First-principles data

According to PET-OMat-S (machine-learned potential), ScBiO3 (space group Cc) (+1.5% biaxial strain in the (100) plane) has a V/N of 14 Å^3/atom. When unstrained ScBiO3 (C2) is measured, the volume is 13.73 Å³/atom (diffraction).
According to HSE12s, CaYPt4In2 (space group P-6m2) has a V/N of 20 Å^3/atom.
At the optB86b-vdW level, Ti3C2N (space group I4/mmm) shows a V/N of 10 Å^3/atom.
At the rVV10 level, GaSbSSe2 (space group P3m1) shows a V/N of 25 Å^3/atom.
According to r2SCAN, MnAl2 (space group P4/mmm) has a V/N of 16 Å^3/atom.
At the PBEsol level, KBaP (space group F-43m) shows a V/N of 36 Å^3/atom.
At the HSE12s level, ordered ScSb0.2P0.8 (space group Immm) shows a V/N of 20 Å^3/atom.
At the r2SCAN level, Ta3W (space group Immm) shows a V/N of 17 Å^3/atom.
According to r2SCAN+rVV10, ordered AlAs0.75Sb0.25 (space group Pmm2) (-0.5% biaxial strain in the (001) plane) has a V/N of 24 Å^3/atom.
According to r2SCAN, Cd3Al2GaSb3Te3 (space group Cm) has a V/N of 32 Å^3/atom.
At the rVV10 level, ordered HfTe0.75Se0.25 (space group I4mm) shows a V/N of 25 Å^3/atom.
At the LDA level, MgY2Rh2 (space group Immm) (at 1.5 GPa) shows a V/N of 19 Å^3/atom.